DFT results

When Fe3N (P6322) is measured, the ordered moment is 2 μB (powder, for Fe, SQUID magnetometry).
Q: What does SCAN give for Fe3N (space group P6322)?
A: The average DOS within approximately ±0.2 eV of the Fermi level is 0.542 states/eV per atom, the spin polarization near EF is -57.12 % and the largest local magnetic moment (spin contribution) is 2.360 μB.

Experiment gives unstrained NbB (Cmcm) a volume of 11.39 Å³/atom (diffraction).
Task: estimate the PBEsol result for CrB-type NbB (uniaxial strain ∥ [100]: +1%).
Answer: volume per atom 11.3 A^3/atom

Q: What does HSE06 give for MgAg2ZrSe4 (space group I-4) (+1.2% biaxial strain in the (001) plane)?
A: The out-of-plane strain ε⊥ for the (001) orientation is -1.801 %.

Q: What does HSE06 give for orthorhombic IrSi (space group Pmmn, No. 59)?
A: The calculated energy band gap is 0.00 eV.